[HSEsol+SOC] NiCe (R-3m, no. 166): computed band gap E_g = 0.0 eV; vs measured: NiCe (Cmcm): band gap 0 eV (a metal, no gap)
[r2SCAN] LaSO (Cmce): average volume per atom = 19 Å³/atom; vs measured: volume 19.43 Å³/atom (diffraction)